Benchmark for hexagonal TaSi2

Volume
- calculated, SevenNet-l3i5 (machine-learned potential): 14.68 Å³/atom
- calculated, PET-OMat-S (machine-learned potential): 14.7 Å³/atom
- calculated, DFT-r2SCAN: 14.41 Å³/atom
- calculated, SevenNet-0 (machine-learned potential): 14.68 Å³/atom
- calculated, r²SCAN+rVV10: 14.34 Å³/atom
- calculated, DFT-PBE: 14.67 Å³/atom
- calculated, WC: 14.45 Å³/atom
- calculated, MACE-MPA-0 (machine-learned potential): 14.46 Å³/atom
- calculated, RPBE: 14.85 Å³/atom
- calculated, PET-OMAD-S (machine-learned potential): 14.31 Å³/atom
- calculated, PET-MAD-S 1.6 (machine-learned potential): 14.23 Å³/atom
- calculated, DFT (LDA): 14.08 Å³/atom
- calculated, r²SCAN+SOC: 14.4 Å³/atom
- calculated, DFT-PBEsol: 14.3 Å³/atom
- measured: 14.47 Å³/atom (diffraction)